Simulation summary

Q: What does DFT-PBEsol give for As1 Co1 (P6₃/mmc, no. 194)?
A: The C13 is 123.0 GPa, the C33 is 328.8 GPa, the C44 is 113.5 GPa, the Poisson's ratio (Voigt–Reuss–Hill average) is 0.305, the longitudinal wave velocity of the polycrystalline aggregate is 5.938 km s⁻¹ and the polycrystalline shear wave velocity is 3.145 km s⁻¹.

Q: What does MS2 give for ordered Sn₀.₅Ge₀.₅O₂ (Cmmm, no. 65)?
A: The hole conductivity effective mass (directional harmonic mean) is 1.368 m_e.

Q: What does DFT (LDA) give for C1 Mo1 Si1 W1 (Pmm2, no. 25)?
A: The heat of formation is -0.02 eV per atom.

Task: estimate the DFT (LDA) result for TiVB2 (P4/mmm).
Answer: DOS near EF (about ±0.2 eV) 0.371 states/eV per atom and average electron speed at the Fermi level 5.985 10⁵ m/s

Q: What does PET-MAD-S 1.6 (machine-learned potential) give for fluorite-type LaH2 (Fm-3m) (+0.5% biaxial strain in the (001) plane)?
A: The lowest optical phonon frequency at Γ (imaginary shown as negative) is 793.5 cm⁻¹.

Q: What does DFT-PBE give for B3 P2 Sb1 (I-4m2, no. 119)?
A: The hole conductivity effective mass (directional harmonic mean) is 0.260 m_e.

Task: estimate the WC result for C1 Mo1 V1 (R3m, no. 160) (remark: doubtful: it includes the strain energy of another functional's geometry).
Answer: heat of formation -0.28 eV per atom

Q: What does GFN1-xTB (tight binding) give for Sn2GeSi (P-4m2)?
A: The lowest optical phonon frequency at Γ (imaginary shown as negative) is 19.31 cm⁻¹.

When unstrained Ag (P63/mmc) is measured, the volume is 18.04 Å³/atom (diffraction).
Task: estimate the SCC-DFTB (tight binding) result for 4H-Ag (P63/mmc) (-4.5% biaxial strain in the (0001) plane).
Answer: V/N 18.3 Å³ per atom

Q: What does CHGNet 0.3.0 (machine-learned potential) give for α-Hf (at 2 GPa)?
A: The lowest optical phonon frequency at Γ (imaginary shown as negative) is 31.25 cm⁻¹.

Q: What does DFT (LDA) give for InAlN2 (R3m)?
A: The electron effective mass m* is 0.14 m_e.

As measured, SrS (Fm-3m) has a density of 3.7 g/cm³ (NaCl type) and a = 6.02 Å (cubic).
Q: What does DFT-PBEsol give for rock-salt SrS (Fm-3m)?
A: The mass per unit volume is 3.740 g/cc, the mean NN distance is 2.984 angstrom, the a-axis length is 5.968 angstrom and the ⟨d⟩ from the Sr site to its 6 NNs is 2.984 angstrom.